{"compound": "BiRh3S6", "space_group": "P21/c", "method": "r2SCAN+rVV10", "average volume per atom [Å³/atom]": 18.2}
{"compound": "Zn2W3O8", "space_group": "R3m", "method": "r2SCANh", "average volume per atom [Å³/atom]": 11.4}
{"compound": "NaRh2NbO6", "space_group": "P212121", "method": "r2SCAN", "average volume per atom [Å³/atom]": 11.3}
{"compound": "CaIrO3F", "space_group": "P63/mmc", "method": "r2SCAN", "average volume per atom [Å³/atom]": 15.4}
{"compound": "CuSiO", "space_group": "C222", "method": "r2SCAN", "average volume per atom [Å³/atom]": 13.7}
{"compound": "ReN2", "space_group": "P-6m2", "method": "r2SCAN", "average volume per atom [Å³/atom]": 9.4}
{"compound": "NiAlAsSe", "space_group": "P3m1", "method": "r2SCAN+rVV10", "average volume per atom [Å³/atom]": 18.7}
{"compound": "Ca3MnAsF5", "space_group": "P63mc", "method": "r2SCAN+U", "average volume per atom [Å³/atom]": 16.1}
{"compound": "PNTe", "space_group": "P-1", "method": "r2SCAN+rVV10", "average volume per atom [Å³/atom]": 20.5}
{"compound": "Sr2ScO3", "space_group": "P4/nmm", "method": "r2SCAN", "average volume per atom [Å³/atom]": 18.5}
{"compound": "K2O", "space_group": "Fddd", "method": "r2SCAN", "average volume per atom [Å³/atom]": 21.5, "observed": "K2O (Fm-3m): volume 22.22 Å³/atom (diffraction)"}
{"compound": "FeF3", "space_group": "P4332", "method": "r2SCAN+U", "average volume per atom [Å³/atom]": 14.9, "observed": "FeF3 (R-3c): volume 12.98 Å³/atom (diffraction)"}